## monoclinic Hg3Te7Zn4 (space group Cm, no. 8)
TM results
calculated widest gap near the Fermi level: 0.325 eV
calculated gap between filled and empty levels: 0.325 eV

## monoclinic CaK2S4Sn2 (space group C2/m, no. 12)
HSE06 results
calculated widest gap near the Fermi level: 1.675 eV
calculated gap between filled and empty levels: 1.675 eV

## K3Zn2F7 (space group I4/mmm)
DD-PBE0 results
calculated widest gap near the Fermi level: 9.724 eV
calculated gap between filled and empty levels: 9.724 eV

## stannite Cu2CdSnS4 (space group I-42m)
HISS results
remark: doubtful
calculated widest gap near the Fermi level: 1.813 eV
expt.: band gap 1.4 eV (tetragonal)

## monoclinic lithium hexatitanate (space group C2/m, no. 12)
HSE06 results
calculated widest gap near the Fermi level: 4.648 eV
calculated gap between filled and empty levels: 4.648 eV
expt.: band gap 3.52 eV (powder)

## triclinic BeCd3Te6Zn2 (space group P1, no. 1)
HSE06 results
calculated widest gap near the Fermi level: 1.976 eV
calculated gap between filled and empty levels: 1.976 eV

## stannite copper zinc tin sulphide, Nb_Sn defect, site fraction 1/4
LDA results
calculated widest gap near the Fermi level: 0.292 eV
calculated gap between filled and empty levels: 0.000 eV

## orthorhombic AsCaOSc (space group Pmma, no. 51)
r2SCAN0 results
calculated widest gap near the Fermi level: 1.304 eV
calculated gap between filled and empty levels: 1.304 eV